Computed values

MACE-MPA-0 (machine-learned potential) predicts that InBSb2 in Cm has a volume of 22.6 Å³/atom.
PBE gives IrCo3 in Cmmm a volume of 12.0 Å³/atom.
When ZrC (Fm-3m) is measured, the volume is 12.98 Å³/atom (298 K, diffraction). CHGNet 0.3.0 (machine-learned potential) predicts that cubic zirconium(IV) carbide has a volume of 13.1 Å³/atom.
As measured, CuAlSe2 (I-42d) has a volume of 21.54 Å³/atom (diffraction). PET-MAD-S 1.6+D3(BJ) (machine-learned potential) predicts that chalcopyrite copper aluminum selenide has a volume of 21.3 Å³/atom.
MACE-MPA-0 (machine-learned potential) predicts that ordered Cd0.5Zn0.5Se in I-42d has a volume of 26.8 Å³/atom.
MACE-MPA-0 (machine-learned potential) predicts that CaPbPt3O8 in R3m has a volume of 14.3 Å³/atom.
PBEsol gives Al5N3As2 in I-4m2 a volume of 14.4 Å³/atom.
GFN1-xTB (tight binding) gives InB5N6 in P-62m (remark: doubtful: it relaxed to a cell whose proportions differ from the given one's by over 8%) a volume of 12.1 Å³/atom.
GFN1-xTB (tight binding) predicts that TiMo2NbS8 in P3m1 has a volume of 17.2 Å³/atom.
PBEsol gives Hf3As4 in I-43d a volume of 18.6 Å³/atom.
MACE-MPA-0 (machine-learned potential) predicts that GeBi2S2Te2 in Imm2 has a volume of 30.5 Å³/atom.
PET-OMAD-S (machine-learned potential) gives InAlCO in P3m1 (-1.2% biaxial strain in the (0001) plane) a volume of 13.5 Å³/atom.
SevenNet-0 (machine-learned potential) gives ordered Sn0.25Si0.25Ge0.5 in Pm ((100) in-plane biaxial strain of -1.5%) a volume of 25.2 Å³/atom.
PBEsol+D3(BJ) predicts that ordered In0.5Ga0.5N in P3m1 (-0.5% uniaxial deformation along [11-20]) has a volume of 13.3 Å³/atom.
PBEsol gives CdZnS2 in Cm a volume of 21.8 Å³/atom.
PET-OMat-S (machine-learned potential) predicts that half-Heusler TiCoAs has a volume of 14.7 Å³/atom.
RPBE predicts that zincblende gallium(III) antimonide in F-43m has a volume of 31.6 Å³/atom.
rigid-ion Morse (force field) predicts that Ba2SrO3 in P-3m1 has a volume of 19.5 Å³/atom.
LDA gives TiMoSeS in P3m1 (-1.5% uniaxial deformation along [11-20]) a volume of 14.8 Å³/atom.
Experiment gives K2PbO3 (P63/mcm) a volume of 15.87 Å³/atom (diffraction). SevenNet-0 (machine-learned potential) gives potassium metaplumbate in Cmc21 a volume of 19.5 Å³/atom.
PBE gives Ag3Cu3Sn2 in R-3m a volume of 17.2 Å³/atom.
PBE predicts that GaVO4 in Pmc21 has a volume of 11.5 Å³/atom.
GFN1-xTB (tight binding) predicts that SnSi3C4 in P-43m (+0.8% uniaxial strain along [111]) has a volume of 11.8 Å³/atom.
PBEsol gives ordered PbSe0.5Te0.5 in P4mm (-1% uniaxial deformation along [001]) a volume of 31.0 Å³/atom.
RPBE gives ZrSi3O8 in P-4m2 (at 12 GPa) a volume of 9.9 Å³/atom.
rev-vdW-DF2 gives CuSn3O4 in P4mm a volume of 16.8 Å³/atom.
r²SCAN predicts that Ta6NbC7 in Immm ((001) in-plane biaxial strain of -0.5%) has a volume of 11.0 Å³/atom.
MACE-MPA-0 (machine-learned potential) gives Ti3Co3GeSi2 in P-62m (+1% uniaxial deformation along [1-100]) a volume of 13.3 Å³/atom.
PET-OMat-S (machine-learned potential) predicts that LaMnCrGe2 in I-4m2 (remark: not the ground state) has a volume of 18.9 Å³/atom.
Experimentally, unstrained CrTe (P63/mmc) has a volume of 21.31 Å³/atom (diffraction). r²SCAN gives NiAs-type chromium(II) telluride ((11-20) in-plane biaxial strain of +2.4%) a volume of 24.3 Å³/atom.
Experimentally, WO3 (P21/c) has a volume of 13.22 Å³/atom (diffraction). PBE gives cubic tungstic oxide a volume of 13.9 Å³/atom.
r²SCAN gives Ge3Si11 in Imm2 (+1.5% uniaxial deformation along [100]) a volume of 20.8 Å³/atom.